1. NiAs-type MoN (space group P63/mmc), -4.5% uniaxial strain along [0001], other dimensions held: PET-OMAD-S (machine-learned potential) E_strain 47.29 meV per atom, σ (uniaxial, tension positive) -36.31 GPa
2. MgZn3O4 (space group P3m1): GGA-PBEsol length of lattice vector a 3.251 Å, c-axis lattice parameter 10.36 Å, calculated density 4.980 g/cm^3, avg. NN distance rNN 1.973 Å
3. InGaAsSb (space group R3m), -3% biaxial strain in the (0001) plane: GGA-PBE length of lattice vector a 4.254 Å, c-axis lattice parameter 22.07 Å, calculated density 5.490 g/cm^3, avg. NN distance rNN 2.622 Å, minimum distance from As to its nearest neighbors 2.568 Å, maximum distance from As to its first-shell neighbors 2.664 Å
4. ordered Ga0.5In0.5N (space group P4/nmm): GGA-PBE cell volume per atom 12 Å^3/atom
5. InI, sheet, +1% uniaxial strain in its plane, at right angles to a shortest lattice vector: DFT-LDA electron effective mass m* 0.20 m_0
6. TaReSi (space group Ima2): r2SCAN meta-GGA (remark: doubtful: a label or description may not fit the structure that was computed) maximum distance from Re to its first-shell neighbors 3.039 Å
7. alpha-cristobalite SiO2 (space group P41212), +2.4% biaxial strain in the (001) plane: GGA-PBE lattice strain Δd/d0 of the (001) planes 0.744 %
8. PbSnBi2 (space group P3m1), +1.5% biaxial strain in the (0001) plane, other dimensions held: PW91 (remark: doubtful) mean carrier speed at the Fermi energy 5.464 10⁵ m/s
9. SrCa6Si (space group P4/mmm): SevenNet-0 (machine-learned potential) (remark: without LO-TO splitting) highest phonon wavenumber at q = 0 (without LO–TO splitting) 174 cm⁻¹
10. NbZrS2Te2 (space group P-6m2): DFT-LDA cell volume per atom 22 Å^3/atom
11. delta′-Ti2N (space group I41/amd): GFN1-xTB (tight binding) cell volume per atom 12 Å^3/atom; vs expt.: volume 12.58 Å³/atom (diffraction)
12. HfZrN2 (space group P4/mmm): r2SCAN meta-GGA lowest Γ-point phonon frequency excluding acoustic modes (imaginary reported as negative) 176.1 cm⁻¹
13. CaFeCoP2 (space group I-4m2): GGA-PBE DOS near EF (about ±0.2 eV) 0.548 states/eV per atom
14. Li2AuGa (space group F-43m), at 5 GPa: GGA-PBEsol DOS near EF (about ±0.2 eV) 0.281 states/eV per atom, mean carrier speed at the Fermi energy 10.78 10⁵ m/s
15. Ag2ZnSnH8 (space group P3m1): MS2 DOS near EF (about ±0.4 eV) 0.104 states/eV per atom
16. Ag2Al3 (space group P-3m1): EAM (force field) lowest Γ-point phonon frequency excluding acoustic modes (imaginary reported as negative) 52.78 cm⁻¹